According to MACE-MPA-0 (machine-learned potential), AlPd (Pnma, #62) has a volume per atom of 14.6 Å^3/atom.

At the MACE-MPA-0 (machine-learned potential) level, Y4PTeSe2 (P2/m) shows a volume per atom of 25.2 Å^3/atom.

At the HSE06 level, rutile tin dioxide (P4_2/mnm, #136) shows a volume per atom of 12.1 Å^3/atom. Experimentally, it has a volume of 11.97 Å³/atom (diffraction).

According to MACE-MPA-0 (machine-learned potential), CoVSe3 (P21/m) has a volume per atom of 18.2 Å^3/atom.

At the r2SCAN level, IrRhV2 (Cmmm, #65) (1 + 1 superlattice) shows a volume per atom of 13.5 Å^3/atom.

At the PET-OMat-S (machine-learned potential) level, LaPPd2Sb (P4/nmm, #129) shows a volume per atom of 20.7 Å^3/atom.

At the r2SCAN level, Co2Ga3Pt (P4/mmm, #123) shows a volume per atom of 12.6 Å^3/atom.

According to PET-OMat-S (machine-learned potential), PdPtNi6 (P-3m1) (2 + 2 superlattice) has a volume per atom of 12.1 Å^3/atom.

At the BEEF-vdW level, AuCuHf2Sc4 (Pmmm, #47) (1 + 1 superlattice) shows a volume per atom of 21.0 Å^3/atom.

According to r2SCAN, AlHfNZr2 (Cmcm, #63) has a volume per atom of 17.2 Å^3/atom.

At the rVV10 level, NbSTa (P4mm, #99) (1 + 1 superlattice) shows a volume per atom of 17.9 Å^3/atom.

At the PET-OMat-S (machine-learned potential) level, Ga2Ni3Ta (P4/mmm, #123) shows a volume per atom of 13.0 Å^3/atom.

According to PBEsol, Hg3Se2Te2Zn (P3m1, #156) has a volume per atom of 30.1 Å^3/atom.

According to r2SCAN, Co2NiZr2 (Immm, #71) has a volume per atom of 14.9 Å^3/atom.

At the optPBE-vdW level, AuZn2 (Fm-3m) shows a volume per atom of 19.3 Å^3/atom.

According to r2SCAN, CoIrLiSi (R-3m, #166) (2 + 2 superlattice) has a volume per atom of 11.1 Å^3/atom.

According to HSE06, RbScSe2 (R3m, #160) has a volume per atom of 27.7 Å^3/atom.

At the PET-OMat-S (machine-learned potential) level, Fe2NiPt3 (P4/mmm, #123) shows a volume per atom of 13.8 Å^3/atom.

According to r²SCAN+D3(BJ), 1T-tin diselenide (P-3m1, #164) has a volume per atom of 26.3 Å^3/atom. In experiments on it, the volume is 25.74 Å³/atom (diffraction).

At the PBEsol level, CoCu3Mg4 (P4/mmm, #123) shows a volume per atom of 14.7 Å^3/atom.

According to SG4, ordered InSe0.5S0.5 (P4/nmm, #129) (2 + 2 superlattice) has a volume per atom of 23.0 Å^3/atom.

At the PBEsol level, cubic perovskite CaNbO3 (Pm-3m, #221) shows a volume per atom of 12.6 Å^3/atom.

At the PBEsol level, Ca3S4SeSr3Te (P1, #1) (1 + 1 superlattice) shows a volume per atom of 26.5 Å^3/atom.

At the HSE06 level, La3LuO (Pm-3m, #221) shows a volume per atom of 27.7 Å^3/atom.